LDA run on MgZnO2 in Cm, (010) surface, 8.2 Å film finished: calculated electronic band gap = 2.2 eV; vs observed: Mg0.5Zn0.5O (alloy): band gap = 4.5 eV (film)
r2SCAN run on Cu3Au-type VPt3 finished: calculated electronic band gap = 0.0 eV
GLLB-SC run on 4H-silicon carbide(10-10) in P6_3mc, #186, hydrogen-terminated film, 8.0 Å thick finished: calculated electronic band gap = 4.4 eV; vs observed: bulk SiC (4H, P63mc): band gap = 3.26 eV (below 5 K)
LDA run on HfSSe in C2/m, #12, 2D sheet, thickness 1 layer finished: calculated electronic band gap = 0.6 eV
PBEsol run on Sr2PH in P3m1, (11-20) surface, 6.6 Å film finished: calculated electronic band gap = 1.0 eV
PBE+D3(BJ) run on ordered InTe0.5Se0.25S0.25 in Cm, #8, 2D sheet, 2 layers thick finished: calculated electronic band gap = 0.7 eV
r2SCAN run on ordered Ga0.5Al0.5Sb in Pmc2_1, #26 finished: calculated electronic band gap = 0.8 eV
HSE06@PBE run on Ga3P2As in P3m1, #156 finished: calculated electronic band gap = 2.0 eV
HSE06 run on galena (lead sulphide) in Fm-3m, #225, (1 1 0) face, thickness t = 4.3 Å finished: calculated electronic band gap = 2.5 eV; vs observed: bulk PbS (NaCl type, Fm-3m): band gap = 0.42 eV
PBE+D3 run on copper monoselenide(1 1 0) in F-43m, #216, thickness t = 9.6 Å finished: calculated electronic band gap = 0.0 eV
r²SCAN+rVV10 run on 1T-hafnium diselenide, 2D sheet, 2 layers thick finished: calculated electronic band gap = 0.9 eV; vs observed: HfSe2 (P-3m1): band gap = 1.13 eV (n-type)
r2SCAN run on W3Re(0 1 0) in Immm, #71, thickness t = 6.6 Å finished: calculated electronic band gap = 0.0 eV; vs observed: bulk W3Re (A15, Pm-3n): band gap = 0 eV (a metal, no gap)
r2SCAN run on Lu4SO5 in C2, #5 finished: calculated electronic band gap = 4.1 eV
AM05 run on AlH3 in R-3c, (11-20) surface, 4.5 Å film finished: calculated electronic band gap = 2.8 eV; vs observed: bulk AlH3 (R-3c): optical gap = 3.72 eV (powder, UV-vis diffuse reflectance absorption edge)
PBE+D4 run on Au in Fm-3m, (111) surface, 14.2 Å film finished: calculated electronic band gap = 0.0 eV; vs observed: bulk Au (Fm-3m): band gap = 0 eV (a metal, no gap)
LDA run on 3R-molybdenum ditelluride in R3m, #160, 2D sheet, 3 layers thick finished: calculated electronic band gap = 0.9 eV; vs observed: MoTe2 (P63/mmc): optical gap = 1.1 eV (monolayer, direct)